## zinc(II) oxide (ZnO) in P3m1, #156
QSGW results
calculated E_gap: 3.84 eV
expt.: ZnO (hexagonal): band gap 3.2 eV (300 K, direct)

## HfGeS2 in R-3m, #166
HSE results
calculated E_gap: 0.00 eV

## KZn2AlS4 in I-42m, #121
HSE results
calculated E_gap: 2.87 eV

## boron nitride (BN) in P-6m2, #187
HSE12 results
calculated E_gap: 6.07 eV
expt.: optical gap 6.04 eV (deep-UV cryogenic micro-photoluminescence of the exciton)